Computed values

rev-vdW-DF2 gives the (110) surface of WGeSi (I4mm) (9.2 Å film) an E_vac − EF of 4.60 eV.
GGA-PBEsol predicts that a (001) film of Si (roughly 10 Å in thickness, outermost Si sites occupied by In) has an E_vac − EF of 3.97 eV.
GGA-PBE predicts that Al2NiMn(110) surface (P4/mmm) (3.9 Å thick film) has an E_vac − EF of 4.64 eV.
RPBE gives Ru2CrZr(110) surface (P4/mmm) (6.7 Å thick film) an E_vac − EF of 3.71 eV.
GGA-PBE predicts that Sn7S2Se5(100) surface (C2/m) (8.4 Å thick film) has an E_vac − EF of 4.54 eV.
GGA-PBEsol gives RuMgN2(11-20) surface (R3m) (4.9 Å thick film) an E_vac − EF of 3.91 eV.
GGA-PBEsol predicts that InSe(010) surface (Pnnm) (16.6 Å thick film) has an E_vac − EF of 4.32 eV. In experiments on InSe (R3m), the work function is 4.5 eV ((001) face, XPS secondary-electron cutoff).
DFT-LDA predicts that ScGe(010) surface (Cmcm) (5.1 Å thick film) has an E_vac − EF of 3.23 eV.